Pb4SbBr5 [C2/m] / SevenNet-l3i5 (machine-learned potential) (remark: without LO-TO splitting) / top optical phonon: 112 cm-1
cubic HgPtVLi [F-43m] / optB88-vdW (remark: without LO-TO splitting) / top optical phonon: 356 cm-1
phenanthrene (C₁₄H₁₀), under 1.5 GPa / HSE06+D3(BJ) (remark: without LO-TO splitting) / top optical phonon: 3260 cm-1; vs measured: C14H10 (P21) at ambient pressure: highest zone-centre phonon 3088 cm⁻¹ (295 K, Raman scattering)
Pb4SnSe2Te3 [I4mm] / PET-OMat-S (machine-learned potential) (remark: without LO-TO splitting) / top optical phonon: 131 cm-1
hcp Ru [P63/mmc], +1.6% biaxial strain in the (0001) plane / DFT (PBEsol) (remark: without LO-TO splitting) / top optical phonon: 268 cm-1
MnFe5Ni6 [Cmmm] / DFT (PBEsol) (remark: without LO-TO splitting) / top optical phonon: 304 cm-1
monoclinic XeC₂O₄F₂ [C2/m], under 1 GPa / PET-OMat-S+D3(BJ) (machine-learned potential) (remark: without LO-TO splitting) / top optical phonon: 2356 cm-1
C7H5IO2 [P21], at 4.5 GPa / PET-OMat-S+D3(BJ) (machine-learned potential) (remark: without LO-TO splitting) / top optical phonon: 3149 cm-1
tetragonal CrV₈ [I4/mmm] / DFT (PBEsol) (remark: without LO-TO splitting) / top optical phonon: 266 cm-1
TiIrCoAl [F-43m] / optPBE-vdW (remark: without LO-TO splitting) / top optical phonon: 314 cm-1
trigonal zinc antimonate (ZnSb₂O₆) [P-31m] / N12 (remark: without LO-TO splitting) / top optical phonon: 663 cm-1
HfSnPtTe6 [Cm] / MACE-MPA-0 (machine-learned potential) (remark: without LO-TO splitting) / top optical phonon: 157 cm-1
In2ScAl5N8 [Cm] / DFT (PBEsol) (remark: without LO-TO splitting) / top optical phonon: 781 cm-1
rhombohedral Pt₂PdSb₂ [R-3m] / SevenNet-0 (machine-learned potential) (remark: without LO-TO splitting) / top optical phonon: 146 cm-1
rhombohedral Zn₄PbS₃Se₂ [R3m] / MACE-MPA-0 (machine-learned potential) (remark: without LO-TO splitting) / top optical phonon: 310 cm-1
triclinic In₄Ag₄S₆TeSe [P1] / PET-MAD-S 1.6 (machine-learned potential) (remark: without LO-TO splitting) / top optical phonon: 310 cm-1
trigonal B₄P₃As [P3m1] / GFN1-xTB (tight binding) (remark: without LO-TO splitting) / top optical phonon: 773 cm-1
HfTi7B4N4 [Cm] / PET-OMat-S (machine-learned potential) (remark: without LO-TO splitting) / top optical phonon: 759 cm-1
Rb2SrZn2S4 [C2/m] / PET-MAD-S 1.6 (machine-learned potential) (remark: without LO-TO splitting) / top optical phonon: 319 cm-1
rhombohedral Zn₇CdTe₈ [R3m] / MACE-MPA-0 (machine-learned potential) (remark: without LO-TO splitting) / top optical phonon: 181 cm-1
Co2PtNi4 [Imm2] / SevenNet-l3i5 (machine-learned potential) (remark: without LO-TO splitting) / top optical phonon: 300 cm-1
trigonal Sn₃In₃Au₄ [P3m1] / PET-OMat-S (machine-learned potential) (remark: without LO-TO splitting) / top optical phonon: 129 cm-1
tetragonal Ag₅Au₄ [I4/mmm] / SevenNet-0 (machine-learned potential) (remark: without LO-TO splitting) / top optical phonon: 120 cm-1
trigonal Cd₆Na₃Rb₃AsP₅ [P31m] / PET-OMat-S (machine-learned potential) (remark: without LO-TO splitting) / top optical phonon: 305 cm-1